Compound, Space group, System, Functional, Remark, Result, expt.
W3MoS2Se6, Pm, "+4.5% uniaxial strain along [010], other dimensions held", HSE06@PBE, -, calculated energy band gap 1.2 eV, -
Cd4S5TeZn2, "P3m1, No. 156", -, GGA-PBE, -, B0 53 GPa, -
EuGa5HoPd3, "Cmc21, No. 36", -, PBE+U, -, volume per atom 19 Å^3/atom, -
AlAs3GaIn, "P3m1, No. 156", lattice parameters set to InGaAlSb3 values, MACE-MPA-0 (machine-learned potential), -, B0 19 GPa, -
C2GaV, "R3m, No. 160", -, LAK, doubtful: it includes the strain energy of another functional's geometry, E_form 0.3 eV per atom, -
Sr3MgPtO6, R-3c, -0.8% uniaxial strain along [1-100], revPBE, doubtful: the differences between the cells may be largely numerical noise or rounding, hole effective mass mh* harmonically averaged over directions 1.747 m₀, -
marcasite-type FeSe2, "Pnnm, No. 58", -, r²SCAN, -, volume per atom 16 Å^3/atom, "volume = 16.52 Å³/atom (198 K, diffraction)"
Mo3S8W, "Imm2, No. 44", +2% isotropic strain within the (010) plane, GFN1-xTB (tight binding), -, electron band mass 0.75 m₀, -